Compound, Symmetry, System, expt., Method, Remark, Result
LaCd intermetallic, -, "thin (110)-oriented layer, approximately 11 Å thick, with Mg on the outermost Cd sites", -, AM05, -, average DOS within approximately ±0.2 eV of the Fermi level 1.090 states/eV per atom
güggenite (Cu2MgO3), -, "(010) face, t_film = 9.5 Å", -, DFT (PBEsol), -, average DOS within approximately ±0.2 eV of the Fermi level 0.474 states/eV per atom; spin polarization around the Fermi energy 1.38 %; maximum atom-resolved spin moment 0.306 μ_B
titanium vanadium nitride Ti2VN3, "I4/mmm, no. 139", -, -, DFT (PBEsol), -, average DOS within approximately ±0.2 eV of the Fermi level 0.550 states/eV per atom
barium nickel sulfide BaNiS2, "P4/nmm, no. 129", "(100) face, t_film = 6.5 Å", -, DFT (r2SCAN), -, average DOS within approximately ±0.2 eV of the Fermi level 0.715 states/eV per atom
titanium tantalum silicide TiTaSi4, "P2_1/m, no. 11", "(010) face, t_film = 5.4 Å", -, DFT (PBE), -, average DOS within approximately ±0.2 eV of the Fermi level 0.507 states/eV per atom
Sr2Pt2Cd intermetallic, "Immm, no. 71", "(100) face, t_film = 4.5 Å", -, DFT (PBE), -, average DOS within approximately ±0.2 eV of the Fermi level 0.444 states/eV per atom
nickel silicide Ni2Si, "Fm-3m, no. 225", "(110) face, t_film = 9.4 Å", -, DFT (r2SCAN), -, average DOS within approximately ±0.2 eV of the Fermi level 0.490 states/eV per atom
BeHg2Zn intermetallic, "P2_1, no. 4", "(001) face, t_film = 6.3 Å", -, PBE+D3(BJ), -, average DOS within approximately ±0.2 eV of the Fermi level 0.465 states/eV per atom
Al, -, "(001) film, about 10 Å thick, with Ni for the outermost Al", -, rSCAN, doubtful, average DOS within approximately ±0.2 eV of the Fermi level 0.466 states/eV per atom
L21 InAu2Lu (110), -, t_film = 7.4 Å, -, DFT (r2SCAN), -, average DOS within approximately ±0.2 eV of the Fermi level 0.509 states/eV per atom
L21 Co2VSi, -, -, -, DFT (PBE), doubtful, average DOS within approximately ±0.2 eV of the Fermi level 0.926 states/eV per atom; spin polarization around the Fermi energy 47.15 %
B2 TiRu (110), "Pm-3m, no. 221", t_film = 12.9 Å, -, BLYP, -, average DOS within approximately ±0.2 eV of the Fermi level 0.639 states/eV per atom
tungsten ruthenium nitride WRuN, "P4/nmm, no. 129", -, -, vdW-DF-C09, -, average DOS within approximately ±0.2 eV of the Fermi level 0.718 states/eV per atom
Ru (111), "Fm-3m, no. 225", t_film = 10.9 Å, -, RPBE, -, average DOS within approximately ±0.2 eV of the Fermi level 1.246 states/eV per atom
niobium sulfide NbS2, "R-3m, no. 166", "two-dimensional structure, 2-layer stack", -, PBE+D3(BJ), -, average DOS within approximately ±0.2 eV of the Fermi level 0.582 states/eV per atom
Ni3Sn, Pmmn, "(100) surface, 8.6 Å film", -, DFT (r2SCAN), doubtful, average DOS within approximately ±0.2 eV of the Fermi level 0.972 states/eV per atom
hafnium titanium nitride Hf4TiN5, "I4/mmm, no. 139", -, -, DFT (PBEsol), -, average DOS within approximately ±0.2 eV of the Fermi level 0.352 states/eV per atom; G_VRH 176.7 GPa; Hill Young's modulus E_H 438.6 GPa; elastic stiffness coefficient c11 512.3 GPa; elastic stiffness coefficient c12 229.3 GPa; elastic stiffness coefficient c13 115.5 GPa
PtFe intermetallic, "R-3m, no. 166", "(10-10) face, t_film = 4.7 Å", -, DFT (PBE), -, average DOS within approximately ±0.2 eV of the Fermi level 0.949 states/eV per atom; spin polarization around the Fermi energy -57.60 %; maximum atom-resolved spin moment 3.055 μ_B
FePd, R-3m, -, "FePd (P4/mmm): ordered moment = 3.01 μB (for Fe, extrapolated from room temperature to 0 K, by neutron diffraction)", DFT (PBEsol), -, average DOS within approximately ±0.2 eV of the Fermi level 0.842 states/eV per atom; Fermi velocity averaged over the Fermi surface 3.915 10⁵ m/s; spin polarization around the Fermi energy -66.69 %; maximum atom-resolved spin moment 2.901 μ_B
thorium cobalt arsenide ThCo2As2, "P4/nmm, no. 129", "(100) face, t_film = 6.2 Å", -, DFT (r2SCAN), -, average DOS within approximately ±0.2 eV of the Fermi level 0.503 states/eV per atom; spin polarization around the Fermi energy 16.70 %; maximum atom-resolved spin moment 1.313 μ_B
molybdenum chromium nitride Mo3CrN4, "P-6m2, no. 187", -, -, DFT (PBE), doubtful, average DOS within approximately ±0.2 eV of the Fermi level 0.541 states/eV per atom; G_VRH 206.7 GPa; Hill Young's modulus E_H 516.9 GPa; elastic stiffness coefficient c11 588.5 GPa; elastic stiffness coefficient c12 200.4 GPa; elastic stiffness coefficient c13 197.2 GPa
C54 TiSi2, "Fddd, no. 70", -, -, DFT (r2SCAN), -, average DOS within approximately ±0.2 eV of the Fermi level 0.345 states/eV per atom
TaNbN2, P-6m2, "(11-20) surface, 4.5 Å film", -, DFT (PBE), -, average DOS within approximately ±0.2 eV of the Fermi level 0.726 states/eV per atom
Li2Pt intermetallic, "P6/mmm, no. 191", "(11-20) face, t_film = 6.3 Å", -, DFT (r2SCAN), -, average DOS within approximately ±0.2 eV of the Fermi level 0.246 states/eV per atom
Mo2Ga5 intermetallic, "P4/mbm, no. 127", "(100) face, t_film = 9.1 Å", -, DFT (LDA), -, average DOS within approximately ±0.2 eV of the Fermi level 0.521 states/eV per atom
MoSiC2, P3m1, "(11-20) surface, 6.2 Å film", -, DFT (PBE), -, average DOS within approximately ±0.2 eV of the Fermi level 0.369 states/eV per atom
TiTaSi2, Immm, -, -, DFT (LDA), -, average DOS within approximately ±0.2 eV of the Fermi level 0.484 states/eV per atom; Fermi velocity averaged over the Fermi surface 5.502 10⁵ m/s
LaIn3, Pm-3m, "(111) surface, 5.4 Å film", -, DFT (PBE), -, average DOS within approximately ±0.2 eV of the Fermi level 0.530 states/eV per atom
VScSiGe (010), "Pmc2_1, no. 26", t_film = 15.2 Å, -, DFT (PBEsol), -, average DOS within approximately ±0.2 eV of the Fermi level 0.823 states/eV per atom
titanium molybdenum nitride TiMoN2, "P-6m2, no. 187", "(11-20) face, t_film = 4.3 Å", -, DFT (PBE), -, average DOS within approximately ±0.2 eV of the Fermi level 0.724 states/eV per atom
C1b PtMnSb (110), -, t_film = 4.4 Å, -, r²SCAN+rVV10, -, average DOS within approximately ±0.2 eV of the Fermi level 0.697 states/eV per atom; spin polarization around the Fermi energy 34.39 %; maximum atom-resolved spin moment 4.229 μ_B
GaBi, -, "(110) film, about 11 Å thick, with As for the outermost Bi", -, DFT (PBEsol), doubtful, average DOS within approximately ±0.2 eV of the Fermi level 0.076 states/eV per atom